DFT results

## SrSn2N2 [R3m]
DFT (r2SCAN) results
theoretical density: 5.94 g/cc
atomisation energy per atom: 3.83 eV per atom

## BaHf(BO3)2 [R-3]
r²SCAN, Reuss's bound at 300 K results
Reuss bulk modulus K_R at 300 K (r2SCAN): 83 GPa

## TaSeS [P21/m]
DFT (r2SCAN) results
total solar absorptance of a smooth, flat surface: 55 %
T_vis (daylight, 200 nm thick film): 1 %

## Na3Hg6Sn4F23 [P1]
r²SCAN with independent particles and HSE06's gap, at long wavelengths results
long-wavelength birefringence in the independent-particle approximation: 0.407
index of refraction n(λ → ∞) at the independent-particle level: 1.74

## SrBiI [P4/nmm]
DFT (PBEsol) results
theoretical density: 6.85 g/cc
density of states at the Fermi energy: 0.19 per eV per atom

## LiHS [Ama2]
DFT (LDA) results
attenuation length at a wavelength of 30.4 nm from time-dependent DFT: 433.7 nm
attenuation length at a wavelength of 58.4 nm from time-dependent DFT: 26.5 nm
TDDFT reflectance at 30.4 nm: 0.10 %
TDDFT reflectance at 58.4 nm: 4.4 %
ratio of the absorption depth at 30.4 nm to that at 58.4 nm: 16.4

## BeGa2Se4 [I-42m]
DFT (r2SCAN) results
heavier-carrier mean m*: 0.71 mₑ

## CaGaGe [P-6m2]
DFT (r2SCAN) results
theoretical density: 4.55 g/cc
E_hull (compound itself excluded from the hull): 47 meV atom⁻¹
atomisation energy per atom: 3.51 eV per atom
density of states at the Fermi energy: 0.30 per eV per atom

## Bi2ScInO6 [R3]
DFT (r2SCAN) results
hydrostatic piezoelectric strain constant: 33.4 pC/N
minimum principal piezoelectric strain coefficient for a field along the polar axis: 9.1 pC/N
maximum shear piezoelectric coefficient: 167.1 pC/N
maximum thickness-shear mode (TSM) coupling k²: 53.0 %

## Y2Zr3O9 [P1]
DFT (r2SCAN) results
formation enthalpy: -3.8 eV per atom

## Li2GeTeO6 [R3]
a calculation of effective masses (r²SCAN on HSE06's structure, without spin-orbit coupling) results
abs(E_v↑ − E_v↓): 0.00 eV

## Na4In2H [Pmmn]
r²SCAN+rVV10 results
theoretical density: 3.11 g/cc
atomisation energy per atom: 1.85 eV per atom
density of states at the Fermi energy: 0.415 per eV per atom

## Na2ZnTe2 [Ibam]
hybrid DFT (HSE06) results
calculated minimum vertical gap between the valence and conduction bands: 2.86 eV

## ScRh3B2 [P-62m]
DFT (PBEsol) results
minimum optical phonon frequency at q = 0: 37 1/cm
ω_max(Γ) without LO-TO splitting: 654 1/cm
vibrational frequency of scandium moving in phase with its own copies: 118 1/cm

## MoO3·H2O [P21]
r²SCAN+rVV10 results
theoretical density: 3.86 g/cc
atomisation energy per atom: 4.81 eV per atom
lab value: H2MoO4 (phase not stated): density = 3.11 g/cm³

## rock-salt NaF [Fm-3m]
DFT (r2SCAN) results
optical dielectric constant: 1.82
lowest optical phonon frequency: 262 1/cm
highest optical phonon frequency for q → 0 including the nonanalytic term: 420 1/cm
partial-Hessian vibrational wavenumber of Na (other atoms frozen): 217 1/cm
lab value: electronic permittivity = 1.74

## Rb2SeBr4 [P4/mmm]
hybrid DFT (HSE06) results
calculated minimum vertical gap between the valence and conduction bands: 2.47 eV

## NbCuBe4 [F-43m]
DFT (r2SCAN) results
formation enthalpy: 0.0 eV per atom

## alarsite (AlAsO4)
DFT (r2SCAN) results
optical dielectric constant: 2.57
minimum optical phonon frequency at q = 0: 49 1/cm
highest optical phonon frequency for q → 0 including the nonanalytic term: 1042 1/cm

## calcite-type FeBO3
derived from harmonic phonons (r²SCAN+U, with PBE+U's Born charges) results
harmonic volumetric heat capacity at 298 K (r2SCAN+U): 2.85 MJ/(m³·K)

## HgVO3 [P21/c]
r²SCAN+rVV10 results
theoretical density: 7.08 g/cc
E_hull (compound itself excluded from the hull): -22 meV atom⁻¹
atomisation energy per atom: 4.76 eV per atom

## Al4B6O15 [R3]
r²SCAN, of the electrons alone, at long wavelengths results
refractive index (RI): 1.608
birefringence δ: 0.060

## AgO [C2/m]
r²SCAN+rVV10, from the optical spectrum results
Drude plasma frequency: 1.81 eV

## LiIO3 [P63]
DFT (r2SCAN) results
optical dielectric constant: 3.43
minimum optical phonon frequency at q = 0: 96 1/cm
highest optical phonon frequency for q → 0 including the nonanalytic term: 840 1/cm
mean infrared-active phonon frequency: 314 1/cm
ionic contribution to the static dielectric constant: 4.2
lab value: electronic permittivity = 3.06 (along c, measured optical dielectric tensor)